Task: estimate the GGA-PBEsol result for ordered In0.2Ga0.8N (space group I-4, #82).
Answer: lowest zone-centre optic mode frequency (negative when imaginary) 156.0 cm⁻¹

As measured, unstrained GaP (F-43m) has a volume of 20.24 Å³/atom (diffraction).
Q: What does r²SCAN give for gallium(III) phosphide (space group R-3m, #166) (+0.5% biaxial strain in the (11-20) plane)?
A: The cell volume per atom is 20.5 Å3/atom.

Task: estimate the GGA-PBE result for TaAl (space group P4/mmm) (-1% uniaxial strain along [001]).
Answer: lowest zone-centre optic mode frequency (negative when imaginary) 213.2 cm⁻¹

Q: What does PET-OMat-S (machine-learned potential) give for Mn2FeCoNi12 (space group I4/mmm, #139)?
A: The formation energy per atom is -0.08 eV per atom.

Q: What does r2SCAN+D3(BJ) give for BaIn2Al2 (space group Imm2, #44) (+3.6% biaxial strain in the (001) plane, other dimensions held)?
A: The mean density of states in a window of roughly ±0.2 eV centred on EF is 0.291 states/eV per atom.

Task: estimate the GGA-PBE result for Rb2Na2PCl (space group R-3m, #166).
Answer: crystallographic density Dx 1.988 g/cm^3, mean nearest-neighbour (NN) spacing 2.968 Å, cell parameter a 5.837 Å, c lattice constant 24.07 Å and avg. 1NN shell distance (Na site) 2.698 Å

Q: What does GGA-PBEsol give for Nb2CrN3 (space group P-6m2, #187)?
A: The cell volume per atom is 9.8 Å3/atom.

Task: estimate the GGA-PBE result for ordered In0.4Ga0.4Al0.2Sb (space group Imm2, #44).
Answer: formation energy per atom -0.14 eV per atom

When LaOF (R-3m) is measured, the volume is 15.96 Å³/atom (diffraction).
Q: What does GGA-PBEsol give for rhombohedral lanthanum oxyfluoride (space group R-3m, #166)?
A: The cell volume per atom is 15.5 Å3/atom.

Q: What does LDA give for BeCo3O4 (space group P3m1, #156) (on the lattice of BeMg3O4)?
A: The mean density of states in a window of roughly ±0.2 eV centred on EF is 1.124 states/eV per atom, the spin polarisation near the Fermi level is -64.74 % and the highest spin moment of any atom is 2.455 μ_B.

Q: What does r2SCAN+D3(BJ) give for a free-standing 2D crystal of germanium phosphide (+2.25% biaxial strain in its plane)?
A: The CBM depth below vacuum is 4.04 eV.

Task: estimate the EAM (force field) result for AgCuAl2 (space group R3m, #160) (remark: without LO-TO splitting).
Answer: maximum zone-center phonon frequency (no LO-TO splitting) 287 cm⁻¹

Task: estimate the RPBE result for ordered Mg0.5Zn0.25Cd0.25O (space group P-4m2, #115).
Answer: cell volume per atom 13.7 Å3/atom

Q: What does r²SCAN give for ordered Hf0.5Ti0.5VO4 (space group Pm, #6)?
A: The highest spin moment of any atom is 0.955 μ_B.

Task: estimate the PBEsol+D3(BJ)+SOC result for ZnSiSb2 (space group P3m1, #156).
Answer: mean density of states in a window of roughly ±0.2 eV centred on EF 0.295 states/eV per atom and Fermi-surface average of vF 4.269 10⁵ m/s

Q: What does LDA give for InAlSb2 (space group P-4m2) (at 2 GPa)?
A: The cell volume per atom is 29.5 Å3/atom.